formula & space group & case & experimental value & method & remark & average volume per atom [A^3/atom] \\
\hline
cubic Mn$_7$Ru & No. 229 & - & - & DFT-HSE06 & doubtful & 17 \\
CaIrO3-type MgGeO$_3$ & - & - & MgGeO3 (C2/c): volume = 10.88 Å³/atom (293 K, diffraction) & optB88-vdW & - & 10 \\
orthorhombic Au$_2$CuAgIn$_4$Te$_8$ & No. 38 & +3% biaxial strain in the (001) plane & - & PET-OMat-S+D3(BJ) (machine-learned potential) & - & 33 \\
LiCoN & Pmn21 & +1.5% biaxial strain in the (010) plane & - & DFT-r2SCAN & - & 9 \\